Simulation summary

At the rVV10 level, barium manganese trioxide (BaMnO3) (#186) (remark: in its own antiferromagnetic order) shows a total magnetic moment per atom of 0.00 μB per atom.

In experiments on Ba3 Cl1 In1 S4 (I4/mcm), a = 8.361, c = 14.381 Å (296 K, diffraction). According to HSE06+D3, Ba3 Cl1 In1 S4 (#140) has a lattice parameter a of 8.217 Å and a cell length c of 14.277 Å.

At the HISS level, Cs2 In2 O16 Te6 (#2) (structure relaxed at the r²SCAN level) shows a calculated minimum direct band gap of 4.98 eV.

When CuSiO3·H2O (R-3) is measured, the formation enthalpy is -324.8 kcal/mol for CuSiO3(H2O) (dioptase). At the HSE06+D3 level, CuSiO3·H2O (#148) shows a formation energy from the elements of -1.67 eV per atom.

At the optB88-vdW level, cementite (triiron carbide) shows a site-resolved spin magnetic moment of Fe of 1.83 μB.

Experiment gives Cu3 Sb1 Se3 (Pnma) a band gap of 0.95 eV (powder, 295 K, optical absorption edge). According to r2SCAN, Cu3 Sb1 Se3 (#62) has a calculated energy gap of 0.73 eV.

According to revPBE, Eu1 Mg2 Sb2 (#164) has a formation energy from the elements of -0.74 eV per atom.

In the lab, Ta3N5 (Cmcm) shows a formation enthalpy of -849.8 kJ/mol, or -1.101 eV/atom (powder, high-temperature oxide melt drop solution calorimetry). At the revTPSS level, anosovite-type tritantalum pentanitride shows a formation energy from the elements of -1.00 eV per atom.

According to revPBE+D3, manganese distannide (MnSn2) (#140) (remark: in its own antiferromagnetic order) has a total magnetic moment per atom of 0.00 μB per atom.

According to HSE06, BaZnF4 (Cmc21) has a formation energy from the elements of -3.28 eV per atom.

In experiments on HoVO4 (I41/amd), the volume is 13.30 Å³/atom (diffraction). At the LAK level, zircon-type holmium vanadate shows a cell volume per atom of 13.4 A^3/atom.

Experiment gives CsH (Fm-3m) a formation enthalpy of -56.5 kJ/mol (298 K). At the LAK level, rock salt caesium hydride shows a formation energy from the elements of -0.30 eV per atom.

At the r2SCANh level, PrAlO3 (R-3c) shows a formation energy from the elements of -3.59 eV per atom.

When NiAl (Pm-3m) is measured, the bulk modulus is 158 GPa. At the PBE+D3 level, β-nickel monoaluminide shows a bulk elastic modulus of 174 GPa.

Experimentally, OsTe2 (Pa-3) has a volume of 21.81 Å³/atom (diffraction). At the BEEF-vdW level, osmium ditelluride (OsTe2) (#205) shows a cell volume per atom of 22.9 A^3/atom.

Experimentally, Y3Ga5O12 (Ia-3d) has a C44 of 95.5 GPa (garnet). According to BLYP, Y3Ga5O12 (Ia-3d) has an elastic modulus C33 of 238 GPa, an elastic modulus C44 of 83.9 GPa and an elastic modulus C66 of 83.9 GPa.